Computed values

formula	space group	case	method	remark	maximum spin magnetic moment on a single atom [Bohr magnetons]	lab value
(100)-oriented Co2Cu5 surface	Immm	4.9-Å-thick slab	MS0	-	1.954	-
α-NiMoO4	-	-	optB88-vdW	-	1.533	ordered moment 1.62 μB (for Ni, 1.5 K, neutron powder diffraction)
UCo5Si3	P4/mmm	-	PBEsol	-	1.389	-
FeGeOS	P2_12_12_1	-	HISS	-	2.023	-
(11-20)-oriented CrN2 surface	P-6m2	9.4-Å-thick slab	r2SCAN+rVV10	doubtful	2.457	-
BiFeO3	R-3	-	vdW-DF-cx	-	3.754	BiFeO3 (perovskite, R3c): ordered moment 3.7 μB (for Fe, neutron diffraction)
RhPt2ZnO6	Cmmm	-	HSE06	doubtful: the k-mesh, or the interpolation on it, may be too coarse	0.319	-
(001)-oriented layered perovskite K2NiF4 surface	-	19.4-Å-thick slab	r2SCAN	not the ground state	1.728	-
Ba2SrCl6	P-62m	selenium-on-chlorine substitution (12-fold site), 1 out of 36	DD-RSH-CAM	doubtful: differences from other cells or methods may come from unequal k-meshes, smearings or other settings	0.536	-
Nb2FeGa3	P63/mmc	(10-10) surface, 8.7 Å film	SOGGA	doubtful	0.007	-
RbKMnF6	F-43m	-	PBEsol	-	2.488	-
CuTaVO6	P1	-	HSE06	not the ground state	0.745	-
MnRh2S4	I4_1/amd	-	LDA	-	3.931	-
NaFeGe2O6	C2/c	-	MS1	not the ground state	4.172	ordered moment 3.857 μB (for Fe, 1.5 K, neutron powder diffraction)
EuTiO3Cl	-	thin (100)-oriented layer, thickness ~9 Å, S replacing the outermost O atoms	PBEsol	-	6.170	-
V3PO7	-	thin (11-20)-oriented layer, thickness t ≈ 8 Å (ordered-cell indices)	PBEsol	-	1.684	-
Ac2SiBr2	-	neutral Si-on-Br antisite in a sheet, 35-atom cell	HISS	-	0.074	-
(100)-oriented PbFCl-type NdSF surface	-	5.8-Å-thick slab	PBEsol	-	2.991	-
BaRuV2O8	P-3m1	-	HSE06	-	1.490	-
MnAu2Ag	I-4m2	(100) surface, 8.0 Å film	HSE06	-	4.665	-
Rb6Ag6SbSe17	C2	-	SOGGA11	-	0.186	-
(110)-oriented HoOH surface	F-43m	9.2-Å-thick slab	PBEsol	-	3.833	-
(11-20)-oriented MgSc2MnO6 surface	R-3	10.5-Å-thick slab	HSE06	-	2.730	-
(010)-oriented CaMnF6 surface	C2/m	8.6-Å-thick slab	r2SCAN+rVV10	-	2.533	-
Fe3O4	Cmcm	-	HSE06	not the ground state	4.091	Fe3O4 (Fd-3m): ordered moment 4 μB (powder, for Fe, 298 K, A (tetrahedral) site, room temperature uncertain)
Al2SiO5	Pnnm	Sb substituting for Si, 1 in 4	DD-RSH-CAM	doubtful: differences from other cells or methods may come from unequal k-meshes, smearings or other settings	0.175	-
elpasolite Rb2NaTiF6	-	-	HSE06	-	0.902	-
CsGdZnTe3	Cmcm	-	EV93	-	6.744	-
V3O7	Pmmn	-	revM11	-	1.022	-
IrCo3Ni2	P3m1	(11-20) surface, 3.8 Å film	HSE06	doubtful: the run may have ended in a false, metastable or unconverged electronic or spin state	2.270	-
Ca14Mg4SN11	P1	-	MS1	-	0.051	-
RbCrF6	R-3	-	PBEsol	-	0.835	-